Computed values

Compound & Symmetry & observed & Method & Formation enthalpy [eV atom⁻¹] \\
\hline
Cu2ReCl6 & No. 15 & - & r²SCAN & -0.75 \\
spinel MnFe2O4 & Fd-3m & formation enthalpy = -292.8 kcal/mol (spinel, 298 K, galvanic cell EMF) & r2SCAN+U & -1.83 \\
CaSc22TcSe24S24 & No. 1 & - & r²SCAN & -1.63 \\
Sr4HfGe3O12 & Im-3m & - & r²SCAN & -2.75 \\
cubic NaTaO3 & No. 221 & NaTaO3 (orthorhombic perovskite, Pnma): formation enthalpy = -1378 kJ/mol (powder, 298 K, oxide melt solution calorimetry with thermochemical cycle) & r²SCAN & -2.88 \\
NaMgZnBeScSe5 & No. 6 & - & HSEsol & -1.32 \\
Hf2ZrAlC2 & P63/mmc & - & r²SCAN & -0.88 \\
CsBeAl2SbTe3 & No. 20 & - & HSE06+D3 & -0.57 \\
NaAlSnP2 & No. 160 & - & r2SCAN+rVV10 & -0.51 \\
Ba4Ge5Si3O20 & P1 & - & HSE & -2.47 \\
Pd4Pt11Hg2Bi12Te2 & R-3m & - & r2SCAN+rVV10 & -0.25 \\
Ni9Al6Si10 & No. 160 & - & r²SCAN & -0.49 \\
AlNbO3 & No. 187 & - & r²SCAN & -2.95 \\
MgBeTe2 & I-42d & - & HSE06+D3 & -0.67 \\
HgCdTeSe & No. 160 & - & HSE06+D3 & -0.40 \\
Be11Al2Si11P24 & P1 & - & LAK & -0.47 \\
Ti3Ni2Zn & No. 227 & - & r²SCAN & -0.30 \\
Ta15SnGeC14 & No. 156 & - & r²SCAN & -0.61 \\
Cu2BeGeS4 & No. 82 & - & r²SCAN & -0.62 \\
HfMnBi & P4/nmm & - & r²SCAN & -0.04 \\
VRuPd & No. 129 & - & r²SCAN & -0.16 \\
Ni12FeO13 & I4/m & - & r2SCAN+U & -1.24 \\
CoOsO4 & No. 12 & - & r²SCAN & -1.19 \\
KPtSn & No. 62 & - & r²SCAN & -0.43 \\